Simulation summary

Fr4SrCdPo4 (I222) was studied in r2SCAN+rVV10, where its density equals 6.12 g cm⁻³.

V3W2B4C3 (P-6m2) was studied in r2SCAN, where its magnetic moment equals 0.00 μ_B/atom.

Within G₀W₀@r2SCAN, before the exciton, LiSiBO4 (I-4) is found to have a computed fundamental gap from G0W0 without electron–hole interaction of 10.29 eV.

Within r2SCAN, the (112) face of BaIrGe3 (I4mm) is found to have an E_surf of 0.90 J/m^2.

Within HSE06, KCuMoO4(OH) (Pnma) is found to have a computed VBM–CBM gap of 3.96 eV.

The (010) face of MgZn2Se3 (Cc) was studied in r2SCAN, where its E_surf equals 0.45 J/m^2.

Sr3O2 (P-1) was studied in r2SCAN, where its average volume per atom equals 24.5 A^3/atom.

Within r2SCAN+rVV10, HfGe4Bi5 (P2/m) is found to have an average volume per atom of 28.6 A^3/atom.

BaYGe2 (Cmcm) was studied in r2SCAN, where its density equals 5.48 g cm⁻³, its energy above the convex hull of competing phases equals 38 meV/atom, its atomisation energy per atom equals 4.29 eV/atom and its D(EF) equals 0.35 per eV per atom.

Within r2SCAN, AcPtBi (Pnma) is found to have an average volume per atom of 28.7 A^3/atom.

Within r2SCAN, Ti2MoFe6 (P-3m1) is found to have a magnetic moment of 1.15 μ_B/atom.

Within r2SCAN, FeNb5O14 (P1) is found to have a shear modulus μ of 65 GPa and a modulus of elasticity of 172 GPa.

The (100) face of V3PdAu2 (Pmmn) was studied in r2SCAN, where its E_surf equals 1.56 J/m^2.

ZrO2 (Cmcm) was studied in r2SCAN, where its heat of formation equals -3.41 eV/atom. In experiments on ZrO2 (phase not stated), the formation enthalpy is -1097 kJ/mol, or -3.79 eV/atom (298 K).

Within r2SCAN+rVV10, ScIn3S6 (P21/m) is found to have a density of 4.17 g cm⁻³, an energy above the convex hull of competing phases of 34 meV/atom and an atomisation energy per atom of 4.16 eV/atom.

Within r2SCAN+U+rVV10, YVI5 (P-1) is found to have a computed VBM–CBM gap of 2.34 eV.

Within r2SCAN+U, Fe2IrO6 (P-31m) is found to have a B0 of 225 GPa.

Within r2SCAN+rVV10, Sn3S5 (P2_1/m) is found to have a computed direct gap Eg^dir of 1.42 eV.

ThNiSn (F-43m) was studied in r2SCAN, where its magnetic moment equals 0.00 μ_B/atom.

Within r2SCAN, Si3N4 (I-42m) is found to have a heat of formation of -1.10 eV/atom. When Si3N4 (P63) is measured, the formation enthalpy is -828 kJ/mol (powder, 298.15 K, fluorine combustion calorimetry).

Ba2TeSe (R-3m) was studied in r2SCAN+rVV10, where its heat of formation equals -2.24 eV/atom.

Within r2SCAN, Nb2Fe3Ru (P6_3/mmc) is found to have a largest atom-resolved magnetic moment of 2.62 Bohr magnetons, a saturation magnetisation μ_0M_s of 0.00 T, a magnitude of the spin polarisation P at the Fermi energy of 0.00 % and a FM stabilisation energy against the most favourable competing order of -57 meV per magnetic atom.

SrCu2(BO3)2 (I-42m) was studied in a study of an altermagnet's splitting in HSE06 (with r2SCAN+U's k-mesh correction) (remark: from a coarse k-mesh), where its average altermagnetic spin splitting (HSE06) equals 0.047 eV.

Sc8N5 (R-3m) was studied in r2SCAN, where its B0 equals 123 GPa.